DFT results

| formula | space group | system | method | remark | ω_max(Γ) [cm⁻¹] | experiment |
|---|---|---|---|---|---|---|
| Ti2IClBr4 | Pm | on the lattice of Zr2IClBr4 | r2SCAN+D3(BJ) | without LO-TO splitting | 355 | - |
| WMoRhCu | Pmmm | - | DFT-PBEsol | without LO-TO splitting | 236 | - |
| V3S2Se4 | P-3m1 | - | rVV10 | without LO-TO splitting | 356 | - |
| MgSiAsP | I2_12_12_1 | - | PET-OMat-S (machine-learned potential) | without LO-TO splitting | 445 | - |
| rock salt ZnTe | - | - | DFT-r2SCAN | without LO-TO splitting | 53 | ZnTe (zinc blende, F-43m): highest zone-centre phonon = 177 cm⁻¹ (single crystal, 300 K, off-resonance Raman) |
| Ta4W | R-3m | uniaxial strain ∥ [11-20]: -1.5% | DFT-PBEsol | without LO-TO splitting | 178 | - |
| Cs2TeBr6 | I4/mmm | - | DFT-r2SCAN | without LO-TO splitting | 188 | - |
| Pb5S4Te | R-3m | +2% biaxial strain in the (11-20) plane | DFT-r2SCAN | without LO-TO splitting | 225 | - |
| BaCdO2 | P3121 | - | PBEsol0 | without LO-TO splitting | 576 | - |
| Pd4Au | Immm | +1.5% (010) biaxial strain | PET-OMAD-S (machine-learned potential) | without LO-TO splitting | 210 | - |
| L12 Pd3Sn | Pm-3m | +1.5% biaxial strain in (111), no Poisson relaxation | DFT (LDA) | without LO-TO splitting | 200 | - |
| Ta2Nb2VN5 | P3m1 | - | DFT-PBEsol | without LO-TO splitting | 636 | - |
| AlB2-type MgB2 | P6/mmm | +4.5% shear, axes [1-100] and [11-20] | CHGNet 0.3.0 (machine-learned potential) | without LO-TO splitting | 530 | - |
| Si3Se4 | Pbam | - | DFT-PBEsol | without LO-TO splitting | 381 | - |
| CaRh3SnGe | P-6m2 | - | DFT-HSE06 | without LO-TO splitting | 271 | - |
| B20 NiSi | P2_13 | uniaxial strain ∥ [111]: +1.2% | DFT-PBEsol | without LO-TO splitting | 382 | NiSi (Pnma): highest zone-centre phonon = 398 cm⁻¹ (film, Raman scattering at room temperature) |
| Cu2SiS3 | Cmc2_1 | -1% (001) biaxial strain | DFT-r2SCAN | without LO-TO splitting | 563 | - |
| KCdP | P-6m2 | - | PET-OMat-S (machine-learned potential) | without LO-TO splitting | 260 | - |
| KLuO2 | P6_3/mmc | - | DFT-PBEsol | without LO-TO splitting | 498 | - |
| Mg3O2Se | Immm | - | DFT-PBEsol | without LO-TO splitting | 428 | - |
| Li2GaScO4 | P2/m | - | MACE-MPA-0 (machine-learned potential) | without LO-TO splitting | 567 | - |
| Hg3SSe2 | C2/c | - | DFT-PBEsol | without LO-TO splitting | 314 | - |
| La2PdCuGe2 | P-6m2 | external pressure of 6 GPa | DFT-PBEsol | without LO-TO splitting | 251 | - |
| TiTa2NbC4 | P4/mmm | - | DFT-PBEsol | without LO-TO splitting | 690 | - |
| Nb4N5 | I4/m | -1.6% (001) biaxial strain | PET-MAD-S 1.6 (machine-learned potential) | without LO-TO splitting | 631 | - |
| CsPdO6Br | P312 | - | r2SCAN+D3(BJ)-ATM | without LO-TO splitting | 667 | - |
| GaAlBAs3 | P3m1 | external pressure of 2.5 GPa | DFT-r2SCAN | without LO-TO splitting | 647 | - |
| L12 TiPt3 | - | uniaxial strain ∥ [111]: +1% | DFT-r2SCAN | without LO-TO splitting | 174 | - |
| kotulskite (PdTe) | P6_3/mmc | +1.2% (10-10) biaxial strain | PET-MAD-S 1.6 (machine-learned potential) | without LO-TO splitting | 147 | - |
| CrFe2Ni | P4/mmm | external pressure of 2.5 GPa | DFT-r2SCAN | doubtful; without LO-TO splitting | 305 | - |
| Au2Cu2SnSb | I4mm | - | DFT-r2SCAN | without LO-TO splitting | 173 | - |
| W2N | P63/mmc | -0.8% biaxial strain in the (0001) plane | PET-OMAD-S (machine-learned potential) | without LO-TO splitting | 589 | - |